Simulation summary

According to HSE06+D3, CO [Pnma] has a calculated min. direct gap of 7.79 eV, a density of 1.03 g/cm³ and a formation energy with respect to competing phases of 662 meV per atom. Experimentally, CO (solid) has a density of 929 kg/m³ (65 K). According to HSE06 hybrid DFT, Sm2B4O9 [P-1] (remark: 4f levels left out) has a calculated min. direct gap of 7.26 eV and a calculated energy gap including spin-orbit interaction of 7.22 eV. According to r2SCAN meta-GGA, 6H-Ba3YRu2O9 has a calculated min. direct gap of 0.83 eV. At the HSE06 hybrid DFT level, strontium monoaluminate (SrAl2O4) [P21] shows a calculated min. direct gap of 6.10 eV and a calculated energy gap including spin-orbit interaction of 6.02 eV. Experimentally, it has an optical gap of 6.5 eV (onset of fundamental absorption in VUV spectra). According to HSE06 hybrid DFT, Mg2SnS4 (magnesium tin sulfide) [Pnma] has a calculated min. direct gap of 3.25 eV and a calculated energy gap including spin-orbit interaction of 3.23 eV. Measurements on Mg2SnS4 (Pnma) find a band gap of 2.05 eV (orthorhombic, approximate). According to HSE06 hybrid DFT, Ag2CdGeSeS3 [Cm] has a calculated min. direct gap of 1.40 eV and a calculated energy gap including spin-orbit interaction of 1.39 eV. According to HSE06 hybrid DFT, Ge2As2Se5 [P-3m1] has a calculated min. direct gap of 0.78 eV and a calculated energy gap including spin-orbit interaction of 0.73 eV. At the HSE06 hybrid DFT level, Y3InO6 (yttrium indium oxide) [R-3] shows a calculated min. direct gap of 5.37 eV and a calculated energy gap including spin-orbit interaction of 5.20 eV. In experiments on Y1.5In0.5O3 (alloy, Ia-3), the band gap is 4.7 eV (film, UV-vis transmission). At the r2SCAN meta-GGA level, LiNiN (lithium nickel nitride) [Pmc21] shows a calculated min. direct gap of 0.69 eV. At the HSE06 hybrid DFT level, BiSbTe3 [R3m] shows a calculated min. direct gap of 0.48 eV. At the r2SCAN meta-GGA level, lithium metavanadate (LiVO3) [P-1] shows a calculated min. direct gap of 3.39 eV. In experiments on LiVO3 (C2/c), the band gap is 3.1 eV (powder, 295 K, diffuse reflectance). At the HSE06 hybrid DFT level, silver metaborate (AgBO2) [Cc] shows a calculated min. direct gap of 2.83 eV and a calculated energy gap including spin-orbit interaction of 2.76 eV. At the r2SCAN meta-GGA level, stannite Cu2CdSiTe4 [I-42m] shows a calculated min. direct gap of 0.74 eV. At the HSE06 hybrid DFT level, Mg4ZnO5 (magnesium zinc oxide) [I4/m] shows a calculated min. direct gap of 5.80 eV. At the HSE06 hybrid DFT level, K3BiAs6Se12 [P-3] shows a calculated min. direct gap of 2.08 eV. At the HSE06 hybrid DFT level, Sm2CuMnO6 (samarium copper manganese oxide) [P21/c] (remark: 4f levels left out) shows a calculated min. direct gap of 2.98 eV. According to HSE06 hybrid DFT, K3Tl3SnO8 (potassium thallium tin oxide) [R-3m] has a calculated min. direct gap of 2.42 eV and a calculated energy gap including spin-orbit interaction of 2.29 eV. At the HSE06 hybrid DFT level, tellurium(IV) fluoride (TeF4) [P212121] shows a calculated min. direct gap of 5.91 eV and a calculated energy gap including spin-orbit interaction of 5.69 eV. At the HSE06 hybrid DFT level, K3Al2As3 [P21/m] shows a calculated min. direct gap of 2.01 eV and a calculated energy gap including spin-orbit interaction of 2.01 eV. According to r2SCANh, Zr3N4 [Pnma] has a calculated min. direct gap of 2.06 eV, a density of 6.33 g/cm³ and a formation energy with respect to competing phases of -35 meV per atom. When Zr3N4 (cubic Th3P4 type, I-43d) is measured, the band gap is 1.6 eV (direct; spectroscopy combined with theory, soft X-ray spectroscopy). When Zr3N4 (phase not stated) is measured, the density is 5.9 g/cm³. At the HSE06 hybrid DFT level, Ni3O2(BO3) [Pbam] shows a calculated min. direct gap of 1.75 eV, a density of 5.47 g/cm³ and a formation energy with respect to competing phases of 2 meV per atom. According to HSE06 hybrid DFT, SrZrGe2O7 [C2] has a calculated min. direct gap of 5.85 eV, a calculated energy gap including spin-orbit interaction of 5.85 eV, a density of 4.72 g/cm³ and a formation energy with respect to competing phases of 0 meV per atom. According to HSE06 hybrid DFT, Al2SnTe (aluminum tin telluride) [I-42d] has a calculated min. direct gap of 1.72 eV and a calculated energy gap including spin-orbit interaction of 1.47 eV. According to HSE06 hybrid DFT, LaBi3Te6 (lanthanum bismuth telluride) [P21/m] has a calculated min. direct gap of 1.12 eV and a calculated energy gap including spin-orbit interaction of 0.21 eV. At the HSE06 hybrid DFT level, SrCa4O5 (strontium calcium oxide) [C2/m] shows a calculated min. direct gap of 5.47 eV. According to HSE06 hybrid DFT, Cs2Hg3Se4 (cesium mercury selenide) [Ibam] has a calculated min. direct gap of 2.26 eV. In the lab, it shows an optical gap of 2.1 eV (at an unstated temperature). According to HSE06 hybrid DFT, DyPaO4 [I41/amd] (remark: 4f levels left out) has a calculated min. direct gap of 4.66 eV and a calculated energy gap including spin-orbit interaction of 4.33 eV. At the HSE06 hybrid DFT level, platinum disulphide (PtS2) [R-3m] shows a calculated min. direct gap of 2.03 eV and a calculated energy gap including spin-orbit interaction of 1.84 eV. In the lab, PtS2 (P-3m1) shows a band gap of 0.95 eV (layer-type structure). According to HSE06 hybrid DFT, ScGaO3 (scandium gallium oxide) [C2/m] has a calculated min. direct gap of 5.33 eV, a density of 4.58 g/cm³ and a formation energy with respect to competing phases of -10 meV per atom. According to r2SCAN meta-GGA, tungstia (WO3) [P21/c] has a calculated min. direct gap of 2.22 eV. In experiments on WO3 (monoclinic, P21/c), the band gap is 2.8 eV. At the HSE06 hybrid DFT level, Y3Au3Sb4 [I-43d] shows a calculated min. direct gap of 1.11 eV. According to HSE06 hybrid DFT, gallium germanium telluride (GaGeTe) [R-3m] has a calculated min. direct gap of 0.67 eV and a calculated energy gap including spin-orbit interaction of 0.58 eV.